Simulation summary

Au3Y in Pmmn, #59 / DFT-PBEsol / atomic volume 19 A^3/atom
CO3Sr in P21/m, #11 / DFT-PBEsol / atomic volume 13 A^3/atom; vs experiment: CO3Sr (Pnma): volume = 12.95 Å³/atom (diffraction)
N2ScY in I41/amd, #141 / SevenNet-0 (machine-learned potential) / atomic volume 13 A^3/atom
Ba2FInO3 in P4/nmm, #129 / DFT-PBEsol / atomic volume 17 A^3/atom